Calculated properties

PBE predicts that KO3Ru (space group #148) has a calculated least direct gap of 0.24 eV. r2SCANh predicts that BaCd(CO3)2 (space group R-3) has a calculated least direct gap of 5.42 eV, a density of 4.45 g/cm³ and an energy above competing phases of 30 meV/atom. HSE06 gives As2MoRbRe (space group #187) a calculated least direct gap of 0.62 eV. HSE06 predicts that HgCo2O4 (space group Fd-3m) has a calculated least direct gap of 3.43 eV. HSE06 gives BeCs2Mn2Te4 (space group #134) a calculated least direct gap of 2.97 eV. HSE06 predicts that AgCs3Se2 (space group #167) has a calculated least direct gap of 2.72 eV. HSE06 gives SSeTh (space group #62) a calculated least direct gap of 1.16 eV. HSE06 gives AgKSe (space group #194) a calculated least direct gap of 1.06 eV. r2SCAN+rVV10 gives MnRb2Se2 (space group #72) a calculated least direct gap of 2.59 eV. HSE06 predicts that K2NbS3 (space group #12) has a calculated least direct gap of 1.90 eV. HSE06 gives AuLa3O4 (space group #123) a calculated least direct gap of 2.20 eV and a density of 6.95 g/cm³. HSE06 predicts that MoO7TeTh (space group #156) has a calculated least direct gap of 5.39 eV. HSE06 gives RbVCl3 (space group P63/mmc) a calculated least direct gap of 4.44 eV. HSE06 predicts that Ag5Li7Se6 (space group #5) has a calculated least direct gap of 1.84 eV. HSE06 gives strontium phosphide (space group #62) a calculated least direct gap of 1.29 eV. HSE06 gives LuO6PbSrTa (space group #146) a calculated least direct gap of 4.92 eV. HSE06 gives GaNaSSe (space group #9) a calculated least direct gap of 3.27 eV. r2SCAN0 predicts that CaF9NaY2 (space group #173) has a calculated least direct gap of 11.62 eV, a density of 4.26 g/cm³ and an energy above competing phases of -4 meV/atom. HSE06 predicts that TlAgSe (space group Pnma) has a calculated least direct gap of 1.20 eV and a calculated band gap with spin-orbit coupling of 0.94 eV. HSE06 gives KS2Sc (space group #166) a calculated least direct gap of 3.71 eV. r2SCAN+D4 predicts that O17P8 (space group #1) has a calculated least direct gap of 4.95 eV. HSEsol predicts that CdSiP2 (space group I-42d) has a calculated least direct gap of 1.90 eV, a density of 4.05 g/cm³ and an energy above competing phases of -113 meV/atom. Experimentally, it has a smallest direct gap of 2.75 eV (chalcopyrite, 300 K, electroreflectance) and a density of 4 g/cm³ (chalcopyrite). r²SCAN predicts that beryllia (space group #186) has a calculated least direct gap of 8.53 eV. In the lab, BeO (wurtzite, P63mc) shows a band gap of 10.6 eV. PBE predicts that L21 AlFe2Ta has a calculated least direct gap of 0.33 eV.